Relaxed structures from a DFT study of Rh on Be's site in BeO (P63mc)

They can include metastable forms and reference structures, such as a clean host or a free molecule. Learned potentials proposed many of the starting structures, and made any amorphous part.

A periodic cell (Be51O52Rh, charge +3), relaxed in HSE06 with forces of up to 0.37 eV/Å left:
104
Lattice="6.7271 6.991 0 -2.6908 9.3213 0 4.0363 2.3303 8.741" pbc="T T T"
Be 0.009 6.207 0.013
Be 2.687 6.232 0.011
Be 1.329 8.536 0.014
Be 2.698 10.886 0.007
Be 1.355 13.192 0.009
Be 4.023 13.203 0.007
Be 1.474 3.996 0.069
Be 5.343 6.051 0.069
Be -1.315 8.373 0.073
Be 3.87 8.601 0.073
Be 0.164 10.919 0.07
Be 5.259 10.993 0.072
O 1.351 3.889 1.66
O 4.033 3.881 1.681
O 0.002 6.214 1.652
O 2.689 6.22 1.652
O 5.376 6.208 1.66
O -1.346 8.533 1.66
O 1.342 8.544 1.652
O 4.026 8.549 1.661
O 6.725 8.546 1.673
O 0.007 10.874 1.661
O 2.696 10.873 1.65
O 5.376 10.884 1.661
O 4.037 13.208 1.65
Be 2.675 3.096 2.187
Be 1.341 5.462 2.203
Be 4.016 5.458 2.176
Be 5.33 7.747 2.223
Be 0.016 7.757 2.211
Be 2.67 7.767 2.208
Be -1.302 10.062 2.221
Be 1.364 10.081 2.202
Be 4.03 10.103 2.216
Be 6.72 10.155 2.223
Be 2.718 12.412 2.163
Be 5.388 12.449 2.207
Be 4.038 14.747 2.212
O 2.691 3.106 3.849
O 1.342 5.441 3.834
O 4.036 5.436 3.847
O 0 7.767 3.843
O 2.689 7.769 3.839
O 5.382 7.769 3.83
O 8.071 7.766 3.83
O 1.346 10.093 3.833
O 4.037 10.096 3.839
O 6.725 10.099 3.83
O 2.692 12.427 3.844
O 5.382 12.43 3.838
O 4.039 14.76 3.836
Be 4.04 3.882 4.003
Be 1.322 3.903 4.355
Be 2.666 6.23 4.353
Be 5.406 6.224 4.355
Be 1.341 8.54 4.373
Be 4.031 8.544 4.374
Be 6.727 8.547 4.374
Be 0.003 10.846 4.354
Be 2.69 10.847 4.353
Be 5.374 10.879 4.373
Be 4.059 13.216 4.353
Be 6.724 13.211 4.372
Be 5.388 15.529 4.375
O 2.679 6.226 6.004
O 5.398 6.223 6.003
O 1.34 8.55 6.026
O 4.038 8.539 6.022
O 6.731 8.549 6.021
O 9.411 8.528 6.002
O 2.689 10.859 6.003
O 5.374 10.877 6.022
O 8.055 10.884 6.002
O 4.05 13.21 6.005
O 6.733 13.208 6.026
O 5.379 15.53 6.026
Be 2.586 3.049 6.42
O 4.032 3.885 6.422
Be 4.037 5.557 6.421
Be 2.789 12.37 6.423
Be 8.056 7.748 6.541
Be 2.681 7.791 6.54
Be 5.39 7.788 6.539
Be 1.341 10.086 6.535
Be 4.047 10.08 6.54
Be 6.702 10.099 6.539
Be 5.406 12.425 6.54
Be 8.063 12.439 6.535
Be 4.05 14.761 6.536
Be 6.727 14.759 6.55
O 6.719 5.423 8.223
O 4.041 5.661 8.168
O 8.055 7.745 8.215
O 2.679 7.792 8.207
O 5.392 7.782 8.205
O 9.219 9.986 8.166
O 4.039 10.08 8.205
O 6.705 10.099 8.204
O 2.88 12.323 8.169
O 5.409 12.424 8.209
O 8.094 12.422 8.215
O 6.725 14.759 8.219
O 8.065 17.107 8.216
Rh 4.033 3.88 8.47

A periodic cell (Be51O52Rh, charge +2, net moment 1 μB), relaxed in HSE06 with forces of up to 0.41 eV/Å left:
104
Lattice="6.7271 6.991 0 -2.6908 9.3213 0 4.0363 2.3303 8.741" pbc="T T T"
Be 1.457 4.005 0.045
Be 5.325 6.06 0.046
Be 0.014 6.228 0.005
Be 2.695 6.231 0.005
Be -1.332 8.436 0.045
Be 1.326 8.542 0.009
Be 3.908 8.538 0.044
Be 0.11 10.899 0.043
Be 2.713 10.871 0.005
Be 5.337 10.997 0.044
Be 1.351 13.169 0.004
Be 4.028 13.209 0.004
O 2.703 10.869 1.647
O 1.36 3.896 1.662
O 4.038 3.872 1.675
O 0.004 6.218 1.651
O 2.696 6.22 1.655
O 5.375 6.198 1.663
O -1.35 8.537 1.655
O 1.341 8.545 1.651
O 4.03 8.543 1.653
O 6.711 8.554 1.699
O 0.005 10.873 1.657
O 5.387 10.888 1.653
O 4.038 13.205 1.653
Be 2.681 3.096 2.18
Be 4.024 5.446 2.176
Be 1.347 5.458 2.199
Be 5.343 7.746 2.216
Be 0.008 7.763 2.2
Be 2.677 7.768 2.2
Be -1.321 10.074 2.206
Be 1.359 10.086 2.193
Be 4.04 10.099 2.199
Be 6.729 10.145 2.216
Be 2.714 12.413 2.165
Be 5.39 12.447 2.2
Be 4.037 14.749 2.202
O 2.692 3.105 3.849
O 1.346 5.442 3.837
O 4.036 5.432 3.85
O 0.002 7.766 3.839
O 2.692 7.77 3.836
O 5.38 7.768 3.833
O 8.07 7.764 3.827
O 1.349 10.093 3.829
O 4.038 10.098 3.834
O 6.727 10.103 3.834
O 2.688 12.428 3.847
O 5.383 12.431 3.838
O 4.04 14.756 3.833
Be 4.035 3.881 4.075
Be 1.328 3.899 4.361
Be 2.674 6.229 4.36
Be 5.406 6.223 4.358
Be 1.343 8.541 4.369
Be 4.034 8.547 4.372
Be 6.729 8.547 4.37
Be 0.002 10.845 4.353
Be 2.69 10.854 4.359
Be 5.376 10.88 4.371
Be 4.054 13.213 4.361
Be 6.728 13.209 4.373
Be 5.387 15.527 4.37
O 2.687 6.234 6.006
O 5.409 6.233 5.994
O 1.342 8.548 6.02
O 4.04 8.547 6.021
O 9.409 8.513 5.99
O 6.736 8.551 6.017
O 2.683 10.869 6.008
O 5.372 10.879 6.019
O 8.054 10.878 6.003
O 4.041 13.206 6.011
O 6.739 13.201 6.028
O 5.383 15.521 6.018
O 4.002 3.9 6.408
Be 4.053 5.581 6.482
Be 8.057 7.735 6.546
Be 2.684 7.796 6.543
Be 5.397 7.796 6.546
Be 9.296 10.013 6.48
Be 1.337 10.087 6.542
Be 4.039 10.09 6.545
Be 6.701 10.101 6.543
Be 2.766 12.383 6.487
Be 5.402 12.426 6.547
Be 8.082 12.429 6.538
Be 4.048 14.759 6.544
Be 6.732 14.753 6.551
O 6.725 5.422 8.215
O 4.114 5.767 8.159
O 8.039 7.699 8.212
O 2.679 7.814 8.204
O 5.412 7.823 8.205
O 9.155 9.867 8.155
O 4.031 10.096 8.204
O 6.685 10.105 8.202
O 2.85 12.341 8.184
O 5.414 12.428 8.208
O 8.142 12.397 8.213
O 6.738 14.743 8.214
O 8.06 17.094 8.211
Rh 3.937 3.931 8.477

A periodic cell (Be51O52Rh, charge +1, net moment 2 μB), relaxed in HSE06 with forces of up to 0.23 eV/Å left:
104
Lattice="6.7271 6.991 0 -2.6908 9.3213 0 4.0363 2.3303 8.741" pbc="T T T"
Be 1.401 3.977 0.02
Be 5.308 6.121 0.021
Be 0.011 6.206 0.001
Be 2.691 6.23 0.001
Be -1.293 8.45 0.02
Be 1.33 8.538 0.001
Be 3.924 8.547 0.02
Be 0.117 10.859 0.021
Be 2.725 10.88 0.003
Be 5.337 10.984 0.021
Be 1.333 13.173 0.003
Be 4.014 13.232 0.003
O 1.353 3.889 1.657
O 4.031 3.875 1.667
O 0.001 6.21 1.651
O 2.695 6.219 1.656
O 5.369 6.207 1.657
O -1.345 8.536 1.652
O 1.338 8.545 1.651
O 4.027 8.549 1.652
O 6.725 8.544 1.712
O 0.009 10.872 1.658
O 2.7 10.878 1.656
O 5.38 10.887 1.653
O 4.028 13.212 1.655
Be 2.686 3.1 2.184
Be 1.346 5.449 2.19
Be 4.026 5.437 2.183
Be 0.004 7.76 2.193
Be 2.68 7.771 2.192
Be 5.35 7.755 2.206
Be -1.321 10.077 2.205
Be 1.357 10.091 2.19
Be 4.039 10.101 2.192
Be 6.725 10.131 2.205
Be 2.698 12.424 2.178
Be 5.381 12.44 2.191
Be 4.034 14.759 2.19
O 1.344 5.441 3.83
O 0 7.766 3.836
O 2.688 7.77 3.833
O 5.376 7.766 3.836
O 8.074 7.763 3.836
O 1.346 10.095 3.83
O 4.038 10.097 3.833
O 6.726 10.103 3.835
O 5.382 12.43 3.833
O 4.037 14.759 3.83
O 2.697 3.11 3.858
O 4.034 5.425 3.858
O 2.682 12.432 3.857
Be 4.035 3.881 4.229
Be 1.33 3.898 4.365
Be 2.674 6.226 4.363
Be 5.397 6.219 4.365
Be 1.341 8.543 4.369
Be 4.032 8.544 4.371
Be 6.727 8.547 4.367
Be 0.001 10.855 4.365
Be 2.691 10.855 4.362
Be 5.375 10.879 4.37
Be 4.052 13.213 4.362
Be 6.727 13.208 4.369
Be 5.383 15.528 4.371
O 2.677 6.235 6
O 5.402 6.228 6.001
O 4.038 8.537 6.018
O 9.406 8.522 6.001
O 1.336 8.553 6.018
O 6.732 8.552 6.014
O 2.692 10.851 6
O 5.371 10.878 6.018
O 8.049 10.886 6.001
O 4.06 13.207 6
O 6.737 13.209 6.018
O 5.378 15.524 6.019
O 4.034 3.883 6.355
Be 4.037 5.575 6.528
Be 9.296 10.03 6.527
Be 1.338 10.097 6.548
Be 2.808 12.359 6.527
Be 8.074 12.437 6.548
Be 4.041 14.752 6.549
Be 8.055 7.742 6.552
Be 2.675 7.794 6.552
Be 5.395 7.786 6.551
Be 4.044 10.077 6.552
Be 6.702 10.102 6.551
Be 5.411 12.429 6.552
Be 6.727 14.759 6.554
O 6.711 5.409 8.211
O 4.04 5.797 8.151
O 8.032 7.701 8.209
O 2.652 7.834 8.206
O 5.415 7.811 8.204
O 9.102 9.918 8.151
O 4.056 10.047 8.203
O 6.671 10.104 8.203
O 3.001 12.249 8.151
O 5.458 12.428 8.207
O 8.106 12.427 8.207
O 6.726 14.759 8.212
O 8.056 17.12 8.208
Rh 4.035 3.884 8.483

A periodic cell (Be51O52Rh, net moment 3 μB), relaxed in HSE06 with forces of up to 0.13 eV/Å left:
104
Lattice="6.7271 6.991 0 -2.6908 9.3213 0 4.0363 2.3303 8.741" pbc="T T T"
Be 2.726 10.879 0
Be 1.328 13.174 -0.001
Be 4.016 13.235 -0.001
O -0.001 6.213 1.646
O 1.34 8.546 1.646
O 4.038 8.544 1.647
O -1.345 8.55 1.645
O 5.389 10.881 1.647
O 1.341 3.882 1.651
O 4.029 3.874 1.654
O 2.694 6.217 1.651
O 5.37 6.219 1.652
O -0.002 10.866 1.651
O 2.702 10.877 1.652
O 4.028 13.215 1.651
O 6.725 8.546 1.988
Be 2.685 3.1 2.189
Be 1.345 5.443 2.179
Be 4.029 5.429 2.189
Be 0.001 7.765 2.183
Be 2.686 7.771 2.182
Be 1.353 10.094 2.18
Be 4.047 10.097 2.183
Be 2.688 12.43 2.188
Be 5.38 12.437 2.182
Be 4.033 14.769 2.18
Be 5.353 7.756 2.261
Be -1.324 10.082 2.261
Be 6.725 10.128 2.261
O 2.688 3.104 3.845
O 1.344 5.444 3.82
O 4.032 5.428 3.843
O 0 7.764 3.831
O 2.685 7.775 3.826
O 1.35 10.094 3.82
O 4.044 10.095 3.829
O 2.687 12.43 3.841
O 5.381 12.433 3.826
O 4.038 14.766 3.822
O 8.099 7.745 3.888
O 5.348 7.753 3.888
O 6.722 10.136 3.889
Be 4.045 13.215 4.35
Be 1.34 3.902 4.374
Be 4.032 3.88 4.38
Be 2.68 6.224 4.351
Be 5.386 6.21 4.374
Be 1.341 8.544 4.364
Be 4.024 8.544 4.387
Be 6.727 8.547 4.37
Be 0.01 10.861 4.374
Be 2.694 10.862 4.35
Be 5.373 10.888 4.386
Be 6.728 13.206 4.364
Be 5.386 15.523 4.386
O 2.673 6.236 5.983
O 5.407 6.221 5.998
O 1.336 8.549 6.013
O 4.032 8.54 6.027
O 9.418 8.522 5.998
O 6.733 8.553 6.022
O 2.69 10.846 5.983
O 5.365 10.883 6.027
O 8.055 10.896 5.999
O 4.062 13.213 5.981
O 6.734 13.209 6.013
O 5.381 15.52 6.026
O 4.036 3.884 6.076
Be 2.621 3.069 6.51
Be 4.036 5.519 6.504
Be 1.341 10.1 6.542
Be 2.762 12.386 6.497
Be 8.079 12.437 6.542
Be 4.037 14.748 6.546
Be 2.677 7.784 6.552
Be 5.393 7.778 6.552
Be 8.064 7.751 6.551
Be 4.035 10.086 6.557
Be 6.713 10.105 6.551
Be 5.399 12.433 6.552
Be 6.727 14.757 6.554
O 4.035 5.793 8.087
O 9.108 9.921 8.092
O 3.002 12.248 8.081
O 6.711 5.408 8.203
O 8.034 7.7 8.206
O 2.649 7.833 8.204
O 5.415 7.81 8.204
O 4.056 10.047 8.204
O 6.672 10.105 8.203
O 5.46 12.431 8.206
O 8.103 12.43 8.2
O 6.727 14.759 8.208
O 8.058 17.116 8.201
Rh 4.039 3.883 8.709
Be 5.408 6.287 8.732
Be 4.045 8.536 8.733
Be 9.348 8.484 8.734
Be 6.729 8.558 8.734
Be 2.741 10.814 8.73
Be 5.369 10.87 8.733
Be 7.994 10.864 8.73
Be 4.121 13.176 8.734
Be 9.399 13.294 8.732

A periodic cell (Be51O52Rh, charge -1, net moment 2 μB), relaxed in HSE06 with forces of up to 0.27 eV/Å left:
104
Lattice="6.7271 6.991 0 -2.6908 9.3213 0 4.0363 2.3303 8.741" pbc="T T T"
Be 2.721 10.878 0
Be 4.003 13.24 0.002
O 1.342 3.888 1.654
O 4.026 3.873 1.654
O -0.002 6.203 1.654
O 2.696 6.22 1.659
O 5.369 6.213 1.661
O -1.343 8.531 1.659
O 1.339 8.541 1.651
O 4.032 8.548 1.656
O 0.002 10.862 1.654
O 2.698 10.876 1.657
O 5.375 10.889 1.661
O 4.02 13.215 1.659
O 6.722 8.544 1.982
Be 2.68 3.097 2.18
Be 1.345 5.438 2.18
Be 4.033 5.432 2.187
Be -0.002 7.76 2.182
Be 2.692 7.774 2.18
Be 5.374 7.768 2.23
Be -1.35 10.086 2.229
Be 1.347 10.092 2.178
Be 4.045 10.095 2.185
Be 6.718 10.104 2.232
Be 2.683 12.428 2.187
Be 5.375 12.433 2.185
Be 4.029 14.77 2.182
O 2.686 3.102 3.839
O 1.344 5.444 3.823
O 4.03 5.427 3.841
O 0 7.759 3.834
O 2.682 7.773 3.828
O 1.348 10.09 3.82
O 4.041 10.091 3.836
O 2.685 12.426 3.838
O 5.377 12.434 3.832
O 4.035 14.762 3.829
O 8.099 7.742 3.884
O 5.348 7.752 3.886
O 6.72 10.136 3.887
Be 1.339 3.897 4.374
Be 4.031 3.879 4.387
Be 2.68 6.222 4.354
Be 5.38 6.211 4.373
Be 1.339 8.542 4.364
Be 4.027 8.537 4.386
Be 6.727 8.547 4.356
Be 0.005 10.862 4.372
Be 2.691 10.859 4.354
Be 5.373 10.884 4.386
Be 4.038 13.211 4.357
Be 6.726 13.203 4.364
Be 5.384 15.525 4.381
O 2.661 6.238 5.976
O 5.406 6.222 5.996
O 1.329 8.545 6.008
O 4.03 8.532 6.03
O 9.417 8.522 5.996
O 6.735 8.553 6.021
O 2.686 10.833 5.978
O 5.365 10.879 6.031
O 8.056 10.896 6
O 4.06 13.21 5.984
O 6.729 13.208 6.009
O 5.379 15.519 6.023
O 4.039 3.886 6.053
Be 2.637 3.076 6.544
Be 4.027 5.532 6.536
Be 1.337 10.098 6.546
Be 2.763 12.371 6.529
Be 8.076 12.436 6.546
Be 4.029 14.745 6.549
Be 2.67 7.781 6.566
Be 5.396 7.775 6.559
Be 8.068 7.754 6.558
Be 4.032 10.079 6.57
Be 6.72 10.106 6.56
Be 5.395 12.431 6.561
Be 6.721 14.756 6.557
O 4 5.918 8.071
O 9.113 9.921 8.097
O 3.077 12.158 8.066
O 6.707 5.407 8.197
O 8.044 7.705 8.207
O 5.437 7.823 8.207
O 2.621 7.854 8.21
O 4.071 10.014 8.21
O 6.686 10.111 8.205
O 5.469 12.429 8.207
O 8.086 12.444 8.193
O 6.716 14.759 8.208
O 8.055 17.1 8.194
Rh 4.12 3.943 8.649
Be 5.384 6.288 8.729
Be 4.043 8.521 8.735
Be 9.382 8.525 8.736
Be 6.744 8.565 8.737
Be 2.73 10.809 8.737
Be 5.374 10.861 8.733
Be 8.045 10.871 8.733
Be 4.1 13.154 8.729
Be 9.386 13.288 8.74
Be 5.358 15.51 8.738

A periodic cell (Be51O52Rh, charge -2, net moment 1 μB), relaxed in HSE06 with forces of up to 0.29 eV/Å left:
104
Lattice="6.7271 6.991 0 -2.6908 9.3213 0 4.0363 2.3303 8.741" pbc="T T T"
Be 1.323 3.784 0.014
Be -0.129 10.899 0.021
Be 2.702 10.867 0.001
Be 5.342 10.93 0.004
Be 4.01 13.229 0.001
O 1.355 3.892 1.695
O 4.036 3.873 1.662
O 0.001 6.195 1.665
O 2.7 6.216 1.663
O 5.375 6.212 1.665
O -1.339 8.523 1.662
O 1.339 8.536 1.659
O 4.028 8.543 1.661
O 0.025 10.868 1.694
O 2.705 10.873 1.665
O 5.375 10.89 1.671
O 4.024 13.213 1.662
O 6.703 8.552 2.038
Be 2.686 3.095 2.199
Be 1.352 5.432 2.183
Be 4.039 5.43 2.185
Be -0.001 7.756 2.182
Be 2.691 7.769 2.178
Be 5.37 7.768 2.228
Be -1.358 10.106 2.19
Be 1.349 10.09 2.177
Be 4.051 10.089 2.185
Be 6.725 10.1 2.23
Be 2.688 12.423 2.188
Be 5.378 12.43 2.189
Be 4.033 14.772 2.183
O 1.344 5.446 3.833
O 4.031 5.423 3.84
O 0.003 7.753 3.837
O 2.685 7.767 3.832
O 1.354 10.08 3.825
O 4.047 10.083 3.838
O 2.69 12.419 3.837
O 5.379 12.429 3.837
O 4.037 14.76 3.831
O 2.688 3.101 3.853
O 5.341 7.741 3.898
O 8.101 7.74 3.89
O 6.719 10.141 3.903
Be 1.338 3.896 4.385
Be 4.031 3.874 4.39
Be 2.682 6.215 4.361
Be 5.378 6.205 4.385
Be 1.342 8.536 4.368
Be 4.03 8.529 4.399
Be 6.728 8.542 4.353
Be 2.694 10.847 4.352
Be 0.006 10.856 4.373
Be 5.375 10.88 4.402
Be 4.041 13.209 4.361
Be 6.725 13.199 4.376
Be 5.389 15.529 4.38
O 4.037 3.875 6.03
O 2.659 6.229 5.977
O 5.406 6.208 6.005
O 1.331 8.534 6.01
O 4.031 8.521 6.039
O 6.735 8.545 6.029
O 9.423 8.516 5.995
O 2.683 10.814 5.962
O 5.36 10.873 6.042
O 8.052 10.895 6.003
O 4.061 13.211 5.977
O 6.723 13.204 6.018
O 5.389 15.522 6.016
Be 1.338 10.091 6.545
Be 2.755 12.364 6.519
Be 4.026 5.495 6.554
Be 2.674 7.767 6.575
Be 5.398 7.754 6.588
Be 8.076 7.757 6.569
Be 4.029 10.072 6.585
Be 6.721 10.098 6.575
Be 9.375 10.07 6.567
Be 5.379 12.429 6.599
Be 8.071 12.429 6.555
Be 4.044 14.746 6.554
Be 6.722 14.751 6.564
O 3.107 12.093 8.009
O 3.962 5.897 8.064
O 9.092 9.921 8.084
O 6.775 5.442 8.175
O 8.057 7.706 8.214
O 2.625 7.837 8.216
O 5.436 7.782 8.22
O 4.072 9.981 8.221
O 6.67 10.104 8.215
O 5.467 12.425 8.22
O 8.075 12.438 8.197
O 6.731 14.756 8.212
O 8.055 17.082 8.19
Rh 4.285 3.942 8.708
Be 4.061 8.487 8.739
Be 6.736 8.544 8.733
Be 9.397 8.556 8.729
Be 2.719 10.799 8.73
Be 5.361 10.874 8.731
Be 8.054 10.86 8.726
Be 5.376 15.515 8.736

A periodic cell (Be51O52Rh, charge -3), relaxed in HSE06 with forces of up to 0.19 eV/Å left:
104
Lattice="6.7271 6.991 0 -2.6908 9.3213 0 4.0363 2.3303 8.741" pbc="T T T"
Be 1.317 3.785 0.011
Be 5.425 6.279 0.005
Be -1.474 8.692 0.046
Be 2.704 10.858 0.003
Be -0.217 10.911 0.059
Rh 0.297 1.381 0.16
O 1.358 3.889 1.695
O 4.039 3.875 1.657
O 0.017 6.183 1.665
O 2.699 6.21 1.662
O 5.366 6.201 1.686
O -1.305 8.448 1.73
O 1.35 8.525 1.667
O 4.013 8.536 1.658
O 0.102 10.878 1.73
O 2.728 10.866 1.666
O 5.382 10.895 1.66
O 4.028 13.205 1.658
Be -1.396 10.12 1.95
O 6.607 8.608 2.147
Be 2.695 3.083 2.201
Be 1.357 5.426 2.184
Be 4.038 5.424 2.18
Be 0.015 7.738 2.2
Be 2.687 7.763 2.18
Be 5.338 7.759 2.25
Be 1.372 10.078 2.189
Be 4.065 10.084 2.18
Be 2.693 12.418 2.174
Be 5.385 12.431 2.175
Be 4.045 14.769 2.193
Be 6.715 10.131 2.252
O 2.684 3.103 3.849
O 1.349 5.447 3.837
O 4.024 5.42 3.833
O 2.684 7.764 3.84
O 1.361 10.067 3.832
O 4.057 10.08 3.833
O 2.692 12.416 3.82
O 5.385 12.433 3.824
O 4.029 14.764 3.832
O 0.013 7.746 3.861
O 5.311 7.724 3.926
O 8.096 7.743 3.918
O 6.721 10.173 3.929
Be 6.732 8.536 4.306
Be 2.694 10.838 4.336
Be 4.051 13.221 4.335
Be 1.343 3.9 4.394
Be 4.023 3.873 4.365
Be 2.685 6.214 4.367
Be 5.372 6.197 4.392
Be 1.343 8.531 4.38
Be 4.024 8.531 4.415
Be -0.01 10.846 4.363
Be 5.374 10.889 4.41
Be 6.728 13.2 4.385
Be 5.389 15.549 4.373
O 2.676 10.808 5.928
O 4.081 13.238 5.926
O 4.03 3.884 5.98
O 2.666 6.226 5.984
O 5.405 6.204 6.007
O 1.337 8.526 6.019
O 6.724 8.549 6.034
O 9.429 8.525 5.997
O 5.351 10.883 6.043
O 8.052 10.901 6.007
O 6.725 13.2 6.025
O 5.392 15.525 6.03
O 4.024 8.532 6.05
Be 2.738 12.396 6.414
Be 1.342 10.093 6.543
Be 4.045 14.747 6.549
Be 2.664 3.09 6.557
Be 4.035 5.46 6.558
Be 2.684 7.761 6.582
Be 5.392 7.756 6.587
Be 8.076 7.77 6.567
Be 4.01 10.099 6.615
Be 6.713 10.097 6.572
Be 5.361 12.431 6.611
Be 8.074 12.429 6.563
Be 6.722 14.749 6.567
O 3.125 12.174 7.842
O 3.997 5.769 8.066
O 9.11 9.961 8.069
O 6.754 5.438 8.179
O 8.061 7.717 8.215
O 2.647 7.813 8.219
O 5.421 7.773 8.224
O 4.067 10.017 8.228
O 6.672 10.095 8.215
O 5.481 12.412 8.222
O 8.088 12.435 8.203
O 6.732 14.749 8.214
O 8.051 17.064 8.175
Be 4.056 8.526 8.737
Be 6.737 8.536 8.726
Be 5.349 10.872 8.73
Be 8.048 10.859 8.721
Be 9.424 13.224 8.73
Be 5.373 15.52 8.73
Be 8.062 15.558 8.737

A periodic cell (Be51O52Rh, charge +3), relaxed in DD-RSH-CAM:
104
Lattice="6.7271 6.991 0 -2.6908 9.3213 0 4.0363 2.3303 8.741" pbc="T T T"
Be 0.012 6.205 0.014
Be 2.687 6.236 0.008
Be 1.326 8.536 0.014
Be 2.694 10.885 0.005
Be 1.357 13.195 0.007
Be 4.025 13.201 0.004
Be 1.477 4 0.067
Be 5.344 6.048 0.067
Be -1.314 8.367 0.074
Be 3.865 8.605 0.074
Be 0.165 10.92 0.067
Be 5.255 10.994 0.074
O 2.697 10.871 1.648
O 4.038 13.209 1.648
O 1.349 3.89 1.656
O 4.033 3.881 1.688
O 0.002 6.214 1.653
O 2.688 6.223 1.65
O 5.377 6.209 1.656
O -1.346 8.533 1.659
O 1.34 8.544 1.654
O 4.025 8.549 1.66
O 6.725 8.546 1.668
O 0.006 10.872 1.656
O 5.374 10.884 1.66
Be 2.668 3.092 2.178
Be 1.341 5.462 2.202
Be 4.017 5.467 2.167
Be 5.332 7.749 2.226
Be 0.015 7.756 2.212
Be 2.669 7.769 2.208
Be -1.303 10.062 2.225
Be 1.364 10.081 2.202
Be 4.03 10.102 2.217
Be 6.719 10.155 2.225
Be 2.725 12.408 2.155
Be 5.388 12.448 2.208
Be 4.039 14.747 2.212
O 2.692 3.107 3.837
O 1.343 5.441 3.833
O 4.035 5.435 3.836
O 0 7.766 3.845
O 2.688 7.768 3.84
O 5.381 7.767 3.832
O 8.074 7.765 3.833
O 1.346 10.093 3.833
O 4.035 10.097 3.841
O 6.726 10.102 3.832
O 2.691 12.427 3.833
O 5.382 12.431 3.839
O 4.039 14.759 3.836
Be 4.04 3.882 3.947
Be 1.326 3.904 4.354
Be 2.667 6.228 4.352
Be 5.404 6.221 4.354
Be 1.341 8.539 4.373
Be 4.03 8.545 4.375
Be 6.728 8.548 4.372
Be 0.006 10.849 4.354
Be 2.688 10.85 4.352
Be 5.373 10.88 4.375
Be 4.057 13.215 4.352
Be 6.724 13.21 4.373
Be 5.388 15.528 4.375
O 2.684 6.223 6.005
O 5.392 6.219 6.004
O 4.037 8.54 6.025
O 6.73 8.549 6.021
O 9.411 8.534 6.005
O 1.341 8.551 6.028
O 2.689 10.866 6.005
O 5.375 10.877 6.024
O 8.061 10.881 6.003
O 4.046 13.207 6.006
O 6.734 13.207 6.028
O 5.378 15.53 6.028
Be 2.591 3.052 6.424
Be 4.036 5.551 6.425
Be 2.786 12.372 6.426
O 4.034 3.884 6.456
Be 8.056 7.748 6.54
Be 2.682 7.79 6.541
Be 5.39 7.788 6.539
Be 1.342 10.088 6.534
Be 4.046 10.08 6.541
Be 6.703 10.099 6.539
Be 5.406 12.425 6.541
Be 8.065 12.438 6.534
Be 4.048 14.76 6.534
Be 6.728 14.759 6.55
O 6.722 5.426 8.227
O 4.04 5.639 8.178
O 8.058 7.745 8.218
O 2.679 7.788 8.211
O 5.396 7.782 8.207
O 9.239 9.998 8.177
O 4.038 10.077 8.209
O 6.705 10.104 8.207
O 2.861 12.331 8.18
O 5.406 12.426 8.211
O 8.09 12.424 8.22
O 6.725 14.76 8.222
O 8.066 17.105 8.22
Rh 4.031 3.884 8.47

A periodic cell (Be51O52Rh, charge +2, net moment 1 μB), relaxed in DD-RSH-CAM with forces of up to 0.27 eV/Å left:
104
Lattice="6.7271 6.991 0 -2.6908 9.3213 0 4.0363 2.3303 8.741" pbc="T T T"
Be 1.45 4.005 0.041
Be 5.323 6.065 0.041
Be 0.015 6.226 0.006
Be 2.69 6.23 0
Be -1.329 8.431 0.046
Be 1.326 8.541 0.009
Be 3.902 8.536 0.044
Be 0.113 10.897 0.04
Be 2.713 10.871 0.002
Be 5.336 11.003 0.044
Be 1.35 13.172 0.003
Be 4.029 13.211 0
O 2.705 10.866 1.644
O 4.039 13.207 1.649
O 1.356 3.897 1.659
O 4.037 3.872 1.684
O 0.004 6.217 1.653
O 2.695 6.223 1.651
O 5.376 6.202 1.659
O -1.35 8.538 1.655
O 1.34 8.544 1.654
O 4.031 8.54 1.653
O 6.714 8.553 1.693
O 0.003 10.87 1.653
O 5.388 10.888 1.654
Be 2.67 3.091 2.168
Be 1.347 5.458 2.196
Be 4.025 5.458 2.163
Be 0.007 7.761 2.201
Be 2.676 7.769 2.2
Be 5.349 7.75 2.222
Be -1.323 10.074 2.213
Be 1.359 10.085 2.191
Be 4.042 10.097 2.199
Be 6.727 10.141 2.222
Be 2.723 12.408 2.152
Be 5.389 12.446 2.2
Be 4.037 14.75 2.201
O 2.695 3.106 3.834
O 1.347 5.442 3.836
O 4.036 5.431 3.834
O 0.002 7.765 3.841
O 2.691 7.768 3.837
O 5.378 7.764 3.837
O 8.075 7.762 3.833
O 1.348 10.094 3.828
O 4.036 10.099 3.835
O 6.729 10.107 3.839
O 2.689 12.428 3.832
O 5.383 12.432 3.84
O 4.039 14.755 3.834
Be 4.037 3.882 3.991
Be 1.333 3.9 4.363
Be 2.676 6.226 4.361
Be 5.404 6.219 4.36
Be 1.343 8.541 4.369
Be 4.033 8.547 4.372
Be 6.729 8.547 4.367
Be 0.004 10.849 4.356
Be 2.687 10.856 4.357
Be 5.375 10.88 4.372
Be 4.051 13.213 4.36
Be 6.729 13.208 4.374
Be 5.387 15.525 4.372
O 2.691 6.234 6.008
O 5.402 6.229 5.998
O 1.342 8.55 6.02
O 4.038 8.549 6.022
O 9.408 8.519 5.995
O 6.735 8.55 6.015
O 2.682 10.875 6.009
O 5.372 10.879 6.021
O 8.058 10.874 6.006
O 4.037 13.204 6.012
O 6.74 13.2 6.03
O 5.382 15.519 6.022
O 4.004 3.9 6.463
Be 4.05 5.577 6.493
Be 8.056 7.736 6.545
Be 2.683 7.797 6.544
Be 5.397 7.797 6.543
Be 9.3 10.017 6.492
Be 1.337 10.088 6.541
Be 4.039 10.091 6.546
Be 6.7 10.099 6.542
Be 2.765 12.384 6.495
Be 5.402 12.425 6.547
Be 8.084 12.428 6.539
Be 4.045 14.758 6.544
Be 6.733 14.752 6.552
O 6.727 5.423 8.219
O 4.112 5.756 8.169
O 8.041 7.7 8.214
O 2.678 7.815 8.206
O 5.411 7.82 8.204
O 9.165 9.874 8.166
O 4.032 10.092 8.207
O 6.684 10.106 8.203
O 2.84 12.344 8.195
O 5.414 12.428 8.21
O 8.143 12.396 8.215
O 6.736 14.745 8.217
O 8.06 17.095 8.213
Rh 3.951 3.932 8.484
